Computed values

1. Sr2CaNi9 (space group R3m): SevenNet-l3i5 (machine-learned potential) shear modulus (Hill average) 42.10 GPa, Young's modulus (Hill average) 110.2 GPa, highest zone-centre vibration of the computed cell 260.1 cm⁻¹, energy of mixing from CaNi3 and SrNi3 in the R-3m structure -3.860 meV/atom, Poisson's ratio (Hill average) 0.309, longitudinal speed of sound in a polycrystal 4.751 km/s
2. rhombohedral FrOsF6 (space group R-3), (11-20) facet, film thickness 12.1 Å: r²SCAN+D3(BJ)-ATM magnetic moment 0.38 μB per atom
3. tetragonal VPt4 (space group I4/m), (110) facet, film thickness 8.7 Å: DFT-PBEsol surface energy 2.52 J/m²
4. monoclinic ordered InP0.4As0.6 (space group C2), (100) facet, film thickness 14.2 Å: DFT-PBEsol computed band gap 0.73 eV; vs experiment: InP0.4As0.6 (alloy, F-43m): band gap = 0.79 eV (film, 77 K, photoluminescence)
5. monoclinic ZrVO4 (space group C2/m), F incorporated on the O sublattice (site 2 of 4), dopant: F, 6.25%: DFT-r2SCAN net spin moment of the cell 5 μB, largest spin moment on one atom 1.585 μB
6. rhombohedral ordered In0.375Al0.625P (space group R3m), Ti incorporated on the Al sublattice (site 4 of 5), 1/20 substitution: r²SCAN+rVV10 net spin moment of the cell 1 μB, largest spin moment on one atom 0.765 μB
7. monoclinic Hg3SSe2 (space group Cc): DFT-r2SCAN lattice constant a 7.463 Å, lattice constant b 12.94 Å, lattice constant c 7.460 Å
8. V4N2PAs (space group P-6m2), (11-20) surface, 4.5 Å film: DFT-HSE06 density of states within about 0.2 eV of the Fermi level 0.229 states/eV per atom